## FeCo3Pt (P2_1/m, no. 11), at 8 GPa
r2SCAN meta-GGA results
net magnetic moment μ: 1.8 μB per atom

## Nb2BiS6 (C2/m, no. 12), -1% biaxial strain in the (001) plane
HSE12s results
computed energy band gap: 0.0 eV

## Cr2Pd2AgAu3 (Fmmm, no. 69)
DFT (PBEsol) results
ΔE_f: 0.0 eV per atom

## Nb6CrOsRu4 (Immm, no. 71)
DFT (PBEsol) results
theoretical density: 10.88 g/cc
average distance from each atom to its closest neighbor: 2.663 Å
lattice parameter a: 4.385 Å
lattice constant b: 6.305 Å
lattice constant c: 13.29 Å
⟨d_NN⟩ (Nb site, 14-fold coordination): 2.891 Å

## Ca2C3 (Pnnm, no. 58)
r2SCAN meta-GGA results
computed E_g (direct): 2.207 eV

## Sr2CaMgCl8 (Cmmm, no. 65), -1% biaxial strain in the (100) plane
TM results
computed E_g (direct): 4.899 eV

## V2Pt2Se7Te (P3m1, no. 156), spins alternating (10-10) planes
vdW-DF2 results
computed energy band gap: 0.0 eV

## C28H22O2S4 (P21/c), at 3 GPa
r2SCAN+D3(BJ)-ATM results
computed energy band gap: 1.1 eV

## Y2Pd2O5 (P4_2/m, no. 84)
r2SCAN meta-GGA results
electron effective mass: 1.47 m0

## CoCu2Al4 (C2/m, no. 12)
DFT (PBEsol) results
lowest zone-centre optic mode frequency (negative when imaginary): 80.12 cm^-1

## PtS2 (R-3m, no. 166)
DFT-LDA results
computed E_g (direct): 1.201 eV

## Ba2HfSnS6 (Pmn2_1, no. 31)
HSE06 hybrid DFT results
computed energy band gap: 2.2 eV

## Ni3Ga2Se2 (R-3m, no. 166)
PET-OMat-S (machine-learned potential) results
V/N: 16 Å3/atom

## RbMnSe2 (C2/c, no. 15)
r2SCAN meta-GGA results
remark: doubtful: it includes the strain energy of another functional's geometry
ΔE_f: -1.0 eV per atom

## B11 TiAg (P4/nmm, no. 129), +0.8% uniaxial strain along [110]
EAM (force field) results
E_strain: 0.193 meV/atom
uniaxial normal stress (compression negative): 0.312 GPa

## ErOF (R-3m, no. 166), +2% biaxial strain in the (0001) plane
DFT (PBEsol) results
lattice parameter a: 3.836 Å
lattice constant c: 18.42 Å
theoretical density: 8.586 g/cc
average distance from each atom to its closest neighbor: 2.281 Å
shortest center-to-vertex distance in the O coordination polyhedron: 2.219 Å
maximum distance from O to its first-shell neighbors: 2.277 Å
measured: unstrained ErOF (phase not stated): density = 8.65 g/cm³; unstrained ErOF (rhombohedral, R-3m): a = 3.782, c = 18.81 Å (hexagonal axes)

## MoReSe4, sheet
r2SCAN meta-GGA results
lattice parameter a: 3.262 Å
lattice constant b: 5.798 Å
average distance from each atom to its closest neighbor: 2.510 Å
distance between the outermost atomic planes: 3.506 Å
shortest center-to-vertex distance in the Se coordination polyhedron: 2.490 Å
maximum distance from Se to its first-shell neighbors: 2.598 Å

## Kr (Fm-3m, no. 225)
HSE06+D3 results
computed energy band gap: 8.6 eV
measured: Kr (solid, Fm-3m): band gap = 11.7 eV

## Sn6GeSi5 (P3m1, no. 156)
PET-MAD-S 1.6 (machine-learned potential) results
G_H: 28.85 GPa
Hill-averaged Young's modulus: 73.93 GPa
C11: 95.72 GPa
C12: 38.72 GPa
C13: 30.10 GPa
C33: 119.2 GPa

## BaCaNb2O6 (P4/mmm, no. 123)
r2SCAN meta-GGA results
DOS within ~0.2 eV of E_F: 0.254 states/eV per atom

## IrGa2 (C2/m)
DFT-LDA results
remark: doubtful: it includes the strain energy of another functional's geometry
ΔE_f: -0.4 eV per atom

## La2Ni3 (Cmce, no. 64)
DFT (PBEsol) results
DOS within ~0.2 eV of E_F: 0.845 states/eV per atom

## ZrTiPd2Si2 (R3m, no. 160), +2.4% biaxial strain in the (11-20) plane, other dimensions held
HSE06 hybrid DFT results
computed energy band gap: 0.9 eV

## AgPd5Cd2 (I4/mmm, no. 139)
r2SCAN meta-GGA results
lattice parameter a: 5.889 Å
theoretical density: 11.03 g/cc
average distance from each atom to its closest neighbor: 2.804 Å

## BaSrNi2Sn2 (Cm, no. 8), +0.75% biaxial strain in the (001) plane
r2SCAN meta-GGA results
V/N: 27 Å3/atom

## ZnHgSSe (P3m1, no. 156), -4.5% biaxial strain in the (10-10) plane
TASK results
directional harmonic mean hole mass ⟨1/m_h*⟩⁻¹: 0.349 m0

## ordered In0.8Ga0.2N (I-4, no. 82), +1.2% biaxial strain in the (001) plane
GFN1-xTB (tight binding) results
V/N: 16 Å3/atom

## gamma TiAl, +0.75% uniaxial strain along [110]
r2SCAN meta-GGA results
lowest zone-centre optic mode frequency (negative when imaginary): 276.4 cm^-1

## CO2 (P4_2/mnm, no. 136)
HSE06+D3 results
remark: doubtful: two programs disagree under rVV10
V/N: 15 Å3/atom
measured: CO2 (Pa-3): volume = 14.82 Å³/atom (150 K, diffraction)

## K2HgSnS2Te2 (Fmm2)
DFT-LDA results
remark: doubtful: it includes the strain energy of another functional's geometry
ΔE_f: -0.5 eV per atom

## PbCd4Te5 (R3m)
HSE06 hybrid DFT results
remark: doubtful: it includes the strain energy of another functional's geometry
ΔE_f: -0.5 eV per atom

## RuCu5Al4 (P3m1, no. 156)
SevenNet-l3i5 (machine-learned potential) results
V/N: 14 Å3/atom